{"compound": "NpSb", "space_group": "Fm-3m", "lab value": "volume = 30.58 Å³/atom (diffraction)", "method": "MS-PBEl", "V/N [A^3/atom]": 29.6}